Crystal & Symmetry & Case & Method & Remark & Theoretical largest spacing between adjacent energy levels near the Fermi level [eV] & Theoretical energy of the lowest unoccupied state relative to the highest occupied state [eV] & experiment \\
\hline
LaF$_{3}$ & P6$_{3}$/m & - & DFT-LDA & - & 6.604 & 6.604 & LaF3 (P-3c1): band gap 10.0 eV (approximate) \\
Sn$_{3}$Ge$_{5}$Si$_{6}$ & P1 & - & HSE06 hybrid DFT & - & 0.346 & 0.346 & - \\
CaPb$_{4}$S$_{5}$ & I4/m & neutral S vacancy (next to 1 Ca and 5 Pb), 30-atom cell & r²SCAN0 & - & 1.523 & 1.523 & - \\
4H-SnS$_{2}$ & P6$_{3}$mc & - & HSE06 hybrid DFT & - & 2.155 & 2.155 & band gap 2.22 eV (4-layer polytype, optical absorption) \\
ordered In$_{0.2}$Ga$_{0.8}$P & I$\bar{4}$ & - & r2SCAN meta-GGA & - & 1.917 & 1.917 & - \\
LiNbIrAl & F$\bar{4}$3m & neutral Li vacancy, 32-atom cell & HSE06 hybrid DFT & - & 0.611 & 0.000 & - \\
ZnAl$_{2}$O$_{4}$ spinel & Fd$\bar{3}$m & Zn-site P, 1 in 8 & mTASK & - & 2.340 & 2.340 & - \\
BaCaS2 & P63/mmc & Y substituting for Ca, 1 in 8 & rev-vdW-DF2 & - & 1.894 & 0.000 & - \\
AgBC$_{4}$N$_{4}$ & P$\bar{4}$3m & - & M06-SX & - & 6.664 & 6.664 & - \\
2H-YCuO$_{2}$ & P6$_{3}$/mmc & Cu-site Pb, 1 in 8 & DFT (PBEsol) & doubtful: the moment doesn't fit the electron count, so bands are partly filled on this k-mesh & 1.013 & 0.000 & undoped YCuO2 (phase not stated): optical gap 3.5 eV \\
Ga6Al2P3As5 & Pm & neutral Ga-on-Al antisite (site 1 of 2), 32-atom cell & SCAN+rVV10 & - & 1.325 & 1.325 & - \\
KBO$_{2}$ & R$\bar{3}$c & neutral O vacancy (6-fold site), 48-atom cell & HSE06 hybrid DFT & - & 3.482 & 3.482 & - \\